Within PBEsol, GeAl [Cmmm] is found to have an electronic density of states near the Fermi level (within about 0.2 eV) of 0.438 states/eV per atom and an average electron speed at the Fermi level of 13.80 10⁵ m/s. IrNi₃Si₄ [No. 146] was studied in PBE, where its electronic density of states near the Fermi level (within about 0.2 eV) equals 0.287 states/eV per atom. SrYGaO4 [I4mm] (at 4 GPa) was studied in PBE, where its ΔV/V equals -2.678 %. ZnCd3S3Se [P1] (P1 order with 46% unlike pairs) was studied in LDA, where its calculated bandgap equals 0.82 eV. HfTiSi2 [Cmmm] was studied in r²SCAN, where its electronic density of states near the Fermi level (within about 0.2 eV) equals 0.464 states/eV per atom. Within PBEsol, PTa [No. 109] is found to have an average volume per atom of 15.5 Å³ per atom. When Hg (P21/c) is measured, the volume is 45.13 Å³/atom (diffraction). Hg [P6/mmm] was studied in MACE-MPA-0 (machine-learned potential), where its average volume per atom equals 30.1 Å³ per atom. Experimentally, GeO2 (P42/mnm) has a volume of 9.23 Å³/atom (diffraction). Within PBE, β-quartz GeO₂ is found to have an average volume per atom of 16.9 Å³ per atom.